| compound | space group | functional | shear modulus of elasticity [GPa] | modulus of elasticity [GPa] | Poisson's ratio ν | calculated density [g/cm³] | B [GPa] | A^U | lab value |
|---|---|---|---|---|---|---|---|---|---|
| Y(HCO2)3 | R3m | r2SCAN | 37.8 | 99.7 | 0.32 | 3.03 | 90.7 | 0.32 | - |
| CN2Zn | I-42d | r2SCAN | 23.8 | 65.0 | 0.36 | 3.35 | 58.0 | 1.8 | - |
| AlCoNiSc2 | Imm2 | r2SCAN | 48.0 | 127 | 0.32 | 4.93 | 120 | 0.82 | - |
| K2Mg2O6Te | C2/m | r2SCAN | 47.0 | 118 | 0.26 | 3.83 | 79.6 | 1.4 | - |
| SrAl2Si2 | Pnma | r2SCAN | 33.8 | 86.4 | 0.28 | 2.95 | 64.5 | 0.34 | SrAl2Si2 (alpha, trigonal CaAl2Si2-type, P-3m1): bulk modulus = 64 GPa (powder, 300 K, high-pressure synchrotron XRPD) |
| HfTiGe2Sb2 | P4mm | r2SCAN | 82.7 | 198 | 0.19 | 8.61 | 108 | 0.13 | - |
| LaSe4Sr3 | Cmmm | r²SCAN+rVV10 | 33.0 | 82.1 | 0.24 | 5.04 | 53.4 | 1.2 | - |
| Nb5Ta4Ti2 | P-1 | r2SCAN | 41.3 | 115 | 0.39 | 10.9 | 172 | 0.43 | - |
| Ca2In2La2N | I41/amd | r2SCAN | 35.1 | 86.5 | 0.23 | 5.43 | 53.6 | 0.13 | - |
| Fr2YbBr4 | I4/mmm | r²SCAN+rVV10 | 7.0 | 18.7 | 0.33 | 5.40 | 18.7 | 5.2 | - |
| KHSO5·H2O | C2/c | r²SCAN+rVV10 | 12.1 | 31.3 | 0.30 | 2.25 | 25.1 | 0.62 | - |
| Cu9GaZn2 | P4/mmm | r2SCAN | 45.7 | 124 | 0.36 | 8.91 | 149 | 3.6 | - |
| Sc5Se4 | I4/m | r2SCAN | 25.6 | 67.7 | 0.32 | 4.29 | 62.7 | 0.96 | - |
| Bi2Fe2Al2O9 | Pbam | r²SCAN+U | 54.8 | 141 | 0.28 | 6.34 | 107 | 0.41 | - |
| CaO2V | R-3m | r²SCAN+U | 97.7 | 240 | 0.23 | 4.40 | 148 | 0.37 | - |
| MgScZr | I4mm | r2SCAN | 35.7 | 89.2 | 0.25 | 3.79 | 59.5 | 1.2 | - |
| Mn3NiO12Y4 | P-1 | r²SCAN+U | 81.1 | 212 | 0.31 | 5.77 | 184 | 0.28 | - |
| CoGd7I12 | P1 | r²SCAN+rVV10 | 13.9 | 35.0 | 0.25 | 6.09 | 23.7 | 0.17 | - |
| As4Ca2IrNi3 | P-4m2 | r2SCAN | 44.1 | 118 | 0.33 | 7.51 | 116 | 0.16 | - |
| As6Cd2La3 | C2/m | r2SCAN | 41.4 | 104 | 0.25 | 6.63 | 70.2 | 0.21 | - |
| Ag7F12V | R-3 | r2SCAN | 4.1 | 11.9 | 0.45 | 5.71 | 39.4 | 9.0 | - |
| TiFeGa5 | P4/mmm | r2SCAN | 55.7 | 143 | 0.28 | 7.04 | 108 | 0.22 | - |
| Ca2CoNi3Ge4 | P-4m2 | r2SCAN | 48.9 | 127 | 0.30 | 6.25 | 103 | 0.35 | - |
| hexagonal Si2W | - | r2SCAN | 166 | 404 | 0.22 | 9.96 | 238 | 0.08 | density = 10.12 g/cm³ (CrSi2 type (C40), X-ray density); Si2W (I4/mmm): shear modulus = 204 GPa, Young's modulus = 468 GPa, Poisson's ratio = 0.15 (single crystal, ultrasonic pulse echo at room temperature), bulk modulus = 222 GPa |